Simulation summary

ordered Hf₀.₅Zr₀.₅ [P6̄m2] / PBEsol / lattice constant a 3.169 Å / lattice constant c 5.069 Å / density 10.16 g/cm³ / mean distance to the nearest neighbour 3.126 Å / shortest distance from Zr to its first shell of neighbours 3.126 Å / longest distance from Zr to its first shell of neighbours 3.169 Å
Ga5AlN6 [Cm], -1.2% uniaxial strain along [010] / PBE / lattice constant a 11.83 Å / lattice constant b 3.165 Å / lattice constant c 7.632 Å / density 5.533 g/cm³ / mean distance to the nearest neighbour 1.941 Å / shortest distance from N to its first shell of neighbours 1.904 Å
SrHfRu₄Si₄ [C2/m] / PBEsol / lattice constant a 10.30 Å / lattice constant b 4.127 Å / lattice constant c 8.292 Å / density 8.049 g/cm³ / mean distance to the nearest neighbour 2.474 Å / β of the conventional cell 113.6 °
Pt4Au3 [R3m], +1% uniaxial strain along [0001] / LDA / lattice constant a 2.778 Å / lattice constant c 49.11 Å / density 20.82 g/cm³ / mean distance to the nearest neighbour 2.776 Å / shortest distance from Pt to its first shell of neighbours 2.772 Å / longest distance from Pt to its first shell of neighbours 2.854 Å
GaIn₅N₆ [P3m1] / PBE / lattice constant a 3.524 Å / lattice constant c 17.17 Å / density 6.548 g/cm³ / mean distance to the nearest neighbour 2.126 Å / shortest distance from In to its first shell of neighbours 2.161 Å / longest distance from In to its first shell of neighbours 2.206 Å
Pt₃Cd₃AlAs [Pmm2] / PBEsol / lattice constant a 3.638 Å / lattice constant b 8.619 Å / lattice constant c 4.329 Å / density 12.53 g/cm³ / mean distance to the nearest neighbour 2.701 Å
MgPbZr₂S₆ [Pmm2], (100) in-plane biaxial strain of +1% / PBEsol (remark: doubtful: the cells may differ in a second way, such as a distortion that only some of them made, so their differences needn't come from the stated change) / lattice constant a 4.289 Å / density 3.674 g/cm³ / mean distance to the nearest neighbour 2.432 Å / shortest distance from Zr to its first shell of neighbours 2.322 Å / longest distance from Zr to its first shell of neighbours 2.721 Å / strain normal to the (100) plane -0.857 %
SnMoS2Se2 [P3m1], +1.6% biaxial strain in the (0001) plane / PBE+D3(BJ) / lattice constant a 3.488 Å / lattice constant c 12.04 Å / density 5.720 g/cm³ / mean distance to the nearest neighbour 2.567 Å / shortest distance from Sn to its first shell of neighbours 2.587 Å / longest distance from Sn to its first shell of neighbours 2.689 Å
monoclinic HfO2 [P21/c], -1.5% biaxial strain in the (001) plane / PBEsol / lattice constant a 5.023 Å / lattice constant b 5.097 Å / lattice constant c 5.337 Å / density 10.37 g/cm³ / mean distance to the nearest neighbour 2.051 Å / shortest distance from Hf to its first shell of neighbours 2.016 Å; vs measured: HfO2 (P21/c): a = 5.116, b = 5.172, c = 5.295 Å (on the paper's own axes); unstrained HfO2 (monoclinic, P21/c): density 10050 kg/m³
ordered W₀.₇₅Mo₀.₂₅Se₂ [Pmm2], (010) in-plane biaxial strain of -1.5% / rev-vdW-DF2 / lattice constant a 3.253 Å / lattice constant b 13.17 Å / lattice constant c 5.635 Å / density 8.801 g/cm³ / mean distance to the nearest neighbour 2.535 Å / shortest distance from Se to its first shell of neighbours 2.531 Å
perovskite KNiF₃ [Pm3̄m] / PBEsol (remark: doubtful) / lattice constant a 3.953 Å / density 4.161 g/cm³ / mean distance to the nearest neighbour 2.140 Å / shortest distance from K to its first shell of neighbours 2.795 Å / longest distance from K to its first shell of neighbours 2.795 Å; vs measured: a = 4.015 Å (cubic perovskite), density 3.99 g/cm³ (perovskite)
TiTaAl2 [Pmmm], at 1.5 GPa / PBEsol / lattice constant a 2.804 Å / lattice constant b 4.056 Å / lattice constant c 5.583 Å / density 7.395 g/cm³ / mean distance to the nearest neighbour 2.781 Å / shortest distance from Al to its first shell of neighbours 2.770 Å
NaLiFe₂P₂ [P4mm] / PBEsol / lattice constant a 3.702 Å / lattice constant c 6.449 Å / density 3.825 g/cm³ / mean distance to the nearest neighbour 2.388 Å / shortest distance from Na to its first shell of neighbours 2.875 Å / longest distance from Na to its first shell of neighbours 3.702 Å
Sr₂ZrRuO₆ [C2/m], uniaxial strain ε = -0.75% along [100] / PBEsol / lattice constant a 9.696 Å / lattice constant b 5.652 Å / lattice constant c 5.686 Å / density 6.033 g/cm³ / mean distance to the nearest neighbour 2.094 Å / shortest distance from Ru to its first shell of neighbours 1.969 Å
GeF2 [P212121] / rev-vdW-DF2 / lattice constant a 4.566 Å / lattice constant b 5.192 Å / lattice constant c 7.956 Å / density 3.896 g/cm³ / mean distance to the nearest neighbour 1.908 Å / shortest distance from F to its first shell of neighbours 1.901 Å; vs measured: a = 4.682, b = 5.158, c = 8.312 Å (diffraction, on the paper's own axes), density 3.64 g/cm³ (orthorhombic, 298 K)
SbVBr₈ [P2], (010) in-plane biaxial strain of -1.5% / PBE+D3(BJ) / lattice constant a 6.326 Å / lattice constant b 7.743 Å / lattice constant c 6.464 Å / density 4.491 g/cm³ / mean distance to the nearest neighbour 2.479 Å / shortest distance from V to its first shell of neighbours 2.320 Å
MnBi [P6₃/mmc], (112̄0) in-plane biaxial strain of -0.75% / LDA / lattice constant a 4.117 Å / lattice constant c 5.461 Å / density 10.86 g/cm³ / mean distance to the nearest neighbour 2.737 Å / shortest distance from Mn to its first shell of neighbours 2.731 Å / longest distance from Mn to its first shell of neighbours 2.751 Å; vs measured: unstrained MnBi (NiAs type, P63/mmc): a = 4.26, c = 6.08 Å, density 9040 kg/m³, or 9.04 g/cm³
SiS2 [P21/c], +1.5% biaxial strain in the (100) plane / PBE+D3(BJ) / lattice constant a 6.129 Å / lattice constant b 7.826 Å / lattice constant c 5.912 Å / density 2.228 g/cm³ / mean distance to the nearest neighbour 2.141 Å / shortest distance from S to its first shell of neighbours 2.139 Å; vs measured: unstrained SiS2 (orthorhombic, Ibam): density 2.02 g/cm³
La₂PdNiGa₄ [Amm2], uniaxial strain ε = +1% along [010] / PBEsol / lattice constant a 4.208 Å / lattice constant b 4.274 Å / lattice constant c 17.82 Å / density 7.478 g/cm³ / mean distance to the nearest neighbour 2.630 Å / shortest distance from La to its first shell of neighbours 3.199 Å
ordered CrSe₀.₅Te₀.₅ [Pmn2₁], uniaxial strain ε = +0.8% along [100] / PBEsol / lattice constant a 3.874 Å / lattice constant b 6.097 Å / lattice constant c 6.548 Å / density 6.670 g/cm³ / mean distance to the nearest neighbour 2.630 Å / shortest distance from Se to its first shell of neighbours 2.589 Å
hcp Ru [P63/mmc], +1.5% biaxial strain in the (0001) plane / r2SCAN / lattice constant a 2.746 Å / lattice constant c 4.235 Å / density 12.14 g/cm³ / mean distance to the nearest neighbour 2.645 Å / shortest distance from Ru to its first shell of neighbours 2.645 Å / longest distance from Ru to its first shell of neighbours 2.746 Å; vs measured: unstrained Ru (hcp, P63/mmc): a = 2.706, c = 4.282 Å; unstrained Ru (hexagonal, P63/mmc): density 12.3 g/cm³ (298 K)
MgHfZr2 [Pmm2] / PBEsol / lattice constant a 3.062 Å / lattice constant b 5.179 Å / lattice constant c 5.515 Å / density 7.315 g/cm³ / mean distance to the nearest neighbour 3.062 Å / shortest distance from Zr to its first shell of neighbours 3.062 Å
SnSi₅ [Imm2] / PBEsol / lattice constant a 3.965 Å / lattice constant b 11.89 Å / lattice constant c 5.626 Å / density 3.245 g/cm³ / mean distance to the nearest neighbour 2.385 Å / shortest distance from Sn to its first shell of neighbours 2.548 Å
Ge2N2O [Cmc21], -1.2% biaxial strain in the (100) plane / PBEsol / lattice constant a 9.420 Å / lattice constant b 5.726 Å / lattice constant c 5.081 Å / density 4.587 g/cm³ / mean distance to the nearest neighbour 1.802 Å / shortest distance from O to its first shell of neighbours 1.782 Å; vs measured: Ge2N2O (Cmc21): a = 9.312, b = 5.755, c = 5.105 Å (time-of-flight neutron diffraction, on the paper's own axes)